Calculations on Cd4Hg3S6Se in R3m (at 2 GPa) with DFT-PBEsol (remark: without LO-TO splitting) yield a maximum zone-center phonon frequency (no LO-TO splitting) of 304 cm⁻¹. With DFT-r2SCAN, we obtain for Ga2Al2As3Sb in R3m a cell volume per atom of 24 Å3/atom. With OFR2, we obtain for AlYAg in P6$_3$/mmc, hexagonal (in the MgYAl lattice) a N(E) within ~0.2 eV of E$_F$ of 0.613 states/eV per atom. Calculations on KHBr$_2$ in R-3m, rhombohedral with DFT-HSE06 yield a calculated band gap E$_g$ of 5.6 eV. Calculations on Cd3Hg2Se5 in R3m (-1% biaxial strain in the (10-10) plane) with AM05 yield a calculated band gap E$_g$ of 0.0 eV. Calculations on MoNbSe$_3$Te in P3m1, trigonal ((0001) plane strained biaxially by -3%, remaining dimensions unchanged) with r2SCAN+D3(BJ) (remark: without LO-TO splitting) yield a maximum zone-center phonon frequency (no LO-TO splitting) of 322 cm⁻¹. With DFT-HSE06, we obtain for Ta$_4$CN in P-3m1, trigonal (remark: without LO-TO splitting) a maximum zone-center phonon frequency (no LO-TO splitting) of 676 cm⁻¹. With DD-r2SCANH, we obtain for ScGaAl2N4 in R3m (+0.75% biaxial strain in the (0001) plane) a calculated smallest direct gap of 4.330 eV. With DFT (LDA), we obtain for GaPS₂Se₂ in C2 a hole conductivity effective mass (directional harmonic mean) of 0.533 m_0, a VRH shear modulus G of 18.17 GPa, a polycrystalline Young's modulus (Hill) of 45.07 GPa, an isotropic Poisson ratio (VRH) of 0.240 and a longitudinal sound velocity v$_l$ (polycrystalline) of 3.669 km s⁻¹. With DFT (LDA), we obtain for MgCd2S2Se in I-4m2 a calculated smallest direct gap of 1.173 eV. With HSE03, we obtain for ordered Sn$_{2.5}$Si$_{1.5}$C in R3m, rhombohedral a N(E) within ~0.2 eV of E$_F$ of 0.423 states/eV per atom. With DFT-r2SCAN, we obtain for bismuth orthoniobate in Cmc2$_1$, orthorhombic (uniaxially strained by +1.5% along [010]) a maximum first-shell Bi–neighbour separation r$_{max}$ of 2.828 angstrom and an average transverse strain of -0.144 %. Calculations on strontium aluminosilicate in P-3, trigonal with DFT-r2SCAN (remark: without LO-TO splitting) yield a maximum zone-center phonon frequency (no LO-TO splitting) of 1180 cm⁻¹. Calculations on Cd2Sn2AsP3 in C2 with DFT (LDA) (remark: doubtful: the gap is so narrow that the bands may be inverted) yield an electron band mass of 0.03 m_0. With DFT-r2SCAN, we obtain for Cu2CoGeSe4 in I-42m (on the lattice of Cu2CoSnSe4) a maximum site-projected spin moment of 2.176 μB. Calculations on HgMn$_3$Te$_4$ in R3m, rhombohedral with MACE-MPA-0 (machine-learned potential) (remark: not the ground state) yield an elastic constant C$_{44}$ of 11.52 GPa, an isotropic Poisson ratio (VRH) of 0.353, a longitudinal sound velocity v$_l$ (polycrystalline) of 3.317 km s⁻¹, an aggregate shear-wave velocity V$_S$ of 1.581 km s⁻¹ and a Debye temperature derived from elastic moduli of 163.3 K. Calculations on K$_2$RbOCl in P4/mbm, tetragonal with DFT-PBEsol yield a hole conductivity effective mass (directional harmonic mean) of 1.067 m_0, a VRH shear modulus G of 11.83 GPa, a polycrystalline Young's modulus (Hill) of 29.76 GPa, an elastic constant C$_{11}$ of 31.66 GPa and an elastic constant C$_{12}$ of 14.41 GPa. Calculations on SnLaSiSb in Pmmm, orthorhombic with PET-OMat-S (machine-learned potential) (remark: doubtful: the cell and its end members may not have kept one structure) yield a LaSn$_2$Sb–LaSi$_2$Sb mixing energy (P4/mmm endmembers as reference) of 34.86 meV atom⁻¹. With DFT-r2SCAN, we obtain for Zn2Y2Cu2As3P in Cm a formation enthalpy of -0.8 eV per atom. With DFT-HSE06, we obtain for Au$_4$PdY in R3m, rhombohedral a formation enthalpy of -0.6 eV per atom. With rev-vdW-DF2, we obtain for silicon monophosphide in P-3m1, trigonal (under biaxial strain of +0.5% in the (0001) plane) a cell volume per atom of 21 Å3/atom. As measured, unstrained SiP (Cmc21) has a volume of 20.64 Å³/atom (293 K, diffraction). Calculations on Na$_2$FrAsS$_4$ in I-42m, tetragonal with PET-MAD-S 1.6 (machine-learned potential) yield a cell volume per atom of 30 Å3/atom. With r2SCAN+D3(BJ), we obtain for BaMgB2O5 in C2 (+1% biaxial strain in the (100) plane, other dimensions held) a total energy per atom referenced to zero strain of 1.188 meV atom⁻¹ and an average of the two in-plane principal stresses (tension taken as positive) of 1.438 GPa. With DFT (LDA), we obtain for SnZnCu$_2$S$_2$Te$_2$ in Fmm2, orthorhombic (P = 8 GPa) a cell volume per atom of 21 Å3/atom.